First-principles data

Crystal, Symmetry, expt., Theory, Remark, ΔE_f [eV/atom]
Fe4PdNi7, P-1, -, r²SCAN, -, -0.05
scandium gallium fluoride Sc2GaF9, P-3m1, -, GGA-PBEsol, -, -3.53
MgLaIrGe2, I-4m2, -, SevenNet-0 (machine-learned potential), -, -0.72
NbCr6Ge6, P6/mmm, -, TM, doubtful: it includes the strain energy of another functional's geometry, -0.21
TaAlCoCu3, R3m, -, PET-OMat-S (machine-learned potential), -, -0.04
Cd2CoAs2O8, P-1, -, GGA-PBEsol, -, -1.17
YSbS3, P2_1/m, -, HSE, -, -1.27
RuPt8 intermetallic, I4/mmm, -, r2SCAN+SOC, doubtful: it includes the strain energy of another functional's geometry, 0.02
La4PoTe3, Pm-3m, -, AM05+SOC, doubtful: it includes the strain energy of another functional's geometry, -1.44
titanium copper telluride Ti4CuTe8, F-43m, -, SevenNet-l3i5 (machine-learned potential), -, -0.65
Pt2Al intermetallic, Pnma, "Pt2Al (Pmma): formation enthalpy -264 kJ/mol, or -0.9121 eV/atom (quoted from the de Boer 1988 and Pretorius 1991 compilations)", r2SCAN+SOC, doubtful: it includes the strain energy of another functional's geometry, -0.86
RhAl8, I4/mmm, -, SevenNet-l3i5 (machine-learned potential), -, -0.22
Ag4CuIn intermetallic, P4/mmm, -, optPBE-vdW, doubtful: it includes the strain energy of another functional's geometry, 0.06
magnesium silver bismuth antimonide Mg2Ag2BiSb, Imma, -, MACE-MPA-0 (machine-learned potential), -, -0.18
vanadium germanide V10Ge7, P-31m, -, HSE, -, -0.41
MoRh2Cu intermetallic, I4/mmm, -, r²SCAN, -, -0.14
Pd3AuIn intermetallic, Cmcm, -, GAM, doubtful: it includes the strain energy of another functional's geometry, -0.26
ordered MoS0.5Te1.5, Pm, -, revTPSS, doubtful: it includes the strain energy of another functional's geometry, -0.42
Mg2GeO4, Fd-3m, -, r2SCAN+D3(BJ), -, -2.67
PdSn4 intermetallic, P4/nbm, PdSn4 (Ccce): formation enthalpy -135 kJ/mol, LDA, doubtful: it includes the strain energy of another functional's geometry, -0.28
V3MnGa2C2, P3m1, -, BEEF-vdW, doubtful: it includes the strain energy of another functional's geometry, -0.41
In2Ga3As2Sb3, Imm2, -, PET-OMAD-S+D3(BJ) (machine-learned potential), -, -0.08
Bi2S3, R-3c, "Bi2S3 (Pnma): formation enthalpy -143.1 kJ/mol (298 K, tabulated standard enthalpy of formation)", PBEsol+D3(BJ), doubtful: it includes the strain energy of another functional's geometry, -0.43
Ag3PTe4, Pmn2_1, -, PET-OMAD-S (machine-learned potential), -, 0.08